When Ga4CoIrSc2 [Amm2] is calculated with SevenNet-0 (machine-learned potential), the VRH shear modulus G is 27.50 GPa, the polycrystalline Young's modulus (Hill) is 76.66 GPa, the Voigt-Reuss-Hill Poisson ratio ν_VRH is 0.394, the longitudinal wave velocity of the polycrystalline aggregate is 4.466 km s⁻¹, the S-wave velocity of the polycrystalline material is 1.869 km s⁻¹ and the Debye temperature derived from elastic moduli is 248.0 K. We ran LDA on Au6MnTi [C2/m] and found that its net spin moment is 0.54 μB/atom. When C10H10Br2CdN6O2 [P-1] is calculated with HSE06+D3(BJ), the calculated energy band gap is 3.31 eV. When Y2Fe2In [Cmmm] (+1.6% biaxial strain in the (010) plane) is calculated with HSE06, the calculated energy band gap is 0.00 eV. When Ni3Au2CoSi6 [P4mm] is calculated with r²SCAN, the calculated energy band gap is 0.00 eV. When C6H10O6 [C2] is calculated with r2SCAN+D3(BJ), the volume per atom is 8.7 Å^3/atom. In experiments on C6H10O6 (C2), the volume is 9.23 Å³/atom (296 K, diffraction). We ran HSE06+BSE on C2H8ClNOGe [P-1] (at 1.5 GPa) and found that its ground-state direct-exciton binding energy is 1.229 eV, its lowest bright exciton energy is 4.379 eV and its n at 589 nm including e–h interaction is 1.791. When C3H3N7O3 [P-1] (+1.6% biaxial strain parallel to (100)) is calculated with rVV10, the volume per atom is 10.9 Å^3/atom. Experimentally, unstrained C3H3N7O3 (P-1) has a volume of 10.86 Å³/atom (150 K, diffraction). When FeMnNbSc [P-43m] is calculated with TM (remark: doubtful: it includes the strain energy of another functional's geometry), the enthalpy of formation is -0.06 eV per atom. We ran PBEsol on WMoCo2 [P4/mmm] and found that its D(E) averaged from about 0.2 eV below to about 0.2 eV above EF is 0.662 states/eV per atom, its mean Fermi velocity ⟨vF⟩ is 4.721 10⁵ m/s, its VRH shear modulus G is 136.9 GPa, its polycrystalline Young's modulus (Hill) is 355.6 GPa, its C11 is 578.7 GPa and its C12 is 124.6 GPa. We ran r²SCAN on Mn2PbCl6 [P-31m] and found that its max. atomic spin moment ms is 4.527 Bohr magnetons. When ordered Hg0.4Cd0.6Se0.8Te0.2 [Imm2] is calculated with MACE-MPA-0 (machine-learned potential), the bulk modulus K is 38 GPa. When ordered GaTe0.25Se0.75 [P6_3mc] (uniaxial strain ε = +1.5% along [1-100]) is calculated with r2SCAN+D4, the calculated minimum direct band gap is 0.736 eV. When Pd6CrHf [P4/mmm] is calculated with PBEsol, the D(E) averaged from about 0.2 eV below to about 0.2 eV above EF is 0.898 states/eV per atom, the spin polarization near the Fermi level is 65.76 %, the max. atomic spin moment ms is 2.958 Bohr magnetons, the magneto-crystalline anisotropy energy per atom (positive values indicate an easy axis) is -0.003 meV/atom, the Ku is -0.035 MJ/m³ and the orbital contribution to the magnetic moment of the most magnetic element is 0.018 Bohr magnetons. When vacancy-ordered double perovskite PtCs2Br6 is calculated with PBEsol+U, the Voigt-Reuss-Hill Poisson ratio ν_VRH is 0.255, the longitudinal wave velocity of the polycrystalline aggregate is 1.946 km s⁻¹, the S-wave velocity of the polycrystalline material is 1.117 km s⁻¹ and the Debye temperature derived from elastic moduli is 114.8 K. When CoW2Ta2 [I4/mmm] (in the Ta2W2Ru lattice) is calculated with PBEsol, the bulk modulus K is 216 GPa.